Simulation summary

Ce2HfZrN4 [P2/m, monoclinic] was studied in r²SCAN, where its average volume per atom equals 13.7 Å³/atom.

Within r²SCAN, Zr3FeRu2 [P4/mmm] is found to have an average volume per atom of 17.0 Å³/atom.

Na3Li2RuO6 [C2/m, monoclinic] was studied in r²SCAN, where its average volume per atom equals 10.2 Å³/atom.

Sr3CaAu [Cm] was studied in r²SCAN, where its average volume per atom equals 42.7 Å³/atom.

Within r²SCAN+rVV10, Ra4RhCl4 [C2/m, monoclinic] is found to have an average volume per atom of 35.5 Å³/atom.

Within r²SCAN, Np3(SH)S5 [Cmc21, orthorhombic] is found to have an average volume per atom of 23.1 Å³/atom.

Within r²SCAN, BaCuGa [P213, cubic] is found to have an average volume per atom of 25.6 Å³/atom.

FrDyTe4 [P4/nbm, tetragonal] was studied in r²SCAN+rVV10, where its average volume per atom equals 37.4 Å³/atom.

Within r²SCAN+rVV10, K3CePu3Se8 [R-3m, rhombohedral] is found to have an average volume per atom of 31.6 Å³/atom.

YMnNi2 [R-3m, rhombohedral] was studied in r²SCAN, where its average volume per atom equals 16.7 Å³/atom.

Within r²SCAN, Nb4WMn5 [P4/mmm] is found to have an average volume per atom of 14.0 Å³/atom.

Ba2AlBiAs [P21/m, monoclinic] was studied in r²SCAN+rVV10, where its average volume per atom equals 36.2 Å³/atom.

Within r²SCAN, MgPt2Ge [Cmcm, orthorhombic] is found to have an average volume per atom of 16.1 Å³/atom.

Within r²SCAN+rVV10, KLiPa2Se5 [I4/mcm, tetragonal] is found to have an average volume per atom of 25.2 Å³/atom.

ScV2Al4 [I4/mmm] was studied in r²SCAN, where its average volume per atom equals 16.2 Å³/atom.

Y2FeNiSi4 [Amm2, orthorhombic] was studied in r²SCAN, where its average volume per atom equals 16.4 Å³/atom.

Within r²SCAN, MgAu7 [Fm-3m, cubic] is found to have an average volume per atom of 17.4 Å³/atom.

Within r²SCAN, Li2MgPd3O8 [R-3m, rhombohedral] is found to have an average volume per atom of 10.9 Å³/atom.

NiAs-type chromium monotelluride was studied in r²SCAN, where its average volume per atom equals 23.8 Å³/atom. Experiment gives it a volume of 21.31 Å³/atom (diffraction).

Li5SnAs3 [C2/c] was studied in r²SCAN, where its average volume per atom equals 19.5 Å³/atom.

K5(AsO4)F2 [Amm2, orthorhombic] was studied in r²SCAN, where its average volume per atom equals 18.8 Å³/atom.

TlCu2RuCl8 [P-1] was studied in r²SCAN+rVV10, where its average volume per atom equals 23.9 Å³/atom.

K4U3TiS8 [R-3m, rhombohedral] was studied in r²SCAN+rVV10, where its average volume per atom equals 25.3 Å³/atom.

Au14GeSb [Amm2, orthorhombic] was studied in r²SCAN, where its average volume per atom equals 18.1 Å³/atom.

Within r²SCAN+rVV10, C15H13NO5 [P1] is found to have an average volume per atom of 9.1 Å³/atom.

Within r²SCAN, Rh2Pt2Zn [C2/m, monoclinic] is found to have an average volume per atom of 14.3 Å³/atom.

potassium silicide [P-43n, cubic] was studied in r²SCAN, where its average volume per atom equals 31.4 Å³/atom. When it is measured, the volume is 31.40 Å³/atom (293 K, diffraction).

Within r²SCAN, NbMo5 [Cmmm, orthorhombic] is found to have an average volume per atom of 16.0 Å³/atom.

Within r²SCAN, ZrNi12 [I4/mmm, tetragonal] is found to have an average volume per atom of 11.4 Å³/atom.

RbCaVF6 [Imma, orthorhombic] was studied in r²SCAN+U, where its average volume per atom equals 15.7 Å³/atom.

Ba3AuSi2 [P21/c, monoclinic] was studied in r²SCAN, where its average volume per atom equals 33.1 Å³/atom.

CsGeB3O7 [Pna21, orthorhombic] was studied in r²SCAN, where its average volume per atom equals 13.8 Å³/atom. Experiment gives CsGeB3O7 (Pna21) a volume of 13.69 Å³/atom (293 K, diffraction).